Simulation summary

| formula | space group | case | theory | result | expt. |
|---|---|---|---|---|---|
| hexagonal Co3Al | P-6m2 | - | MACE-MPA-0 (machine-learned potential) | average volume per atom 11.7 A^3/atom | - |
| LaYO3 | P3m1 | +2% uniaxial strain along [11-20] | revPBE | calculated energy band gap 4.14 eV | - |
| zinc-blende InP | F-43m | [110] axis strained uniaxially by -0.5% | DFT-PBE | average volume per atom 26.8 A^3/atom | unstrained InP (F-43m): volume 25.03 Å³/atom (diffraction) |
| tetragonal Cd2ZnTe3 | I-4m2 | - | HSE06@PBE | calculated minimum direct band gap 1.612 eV | - |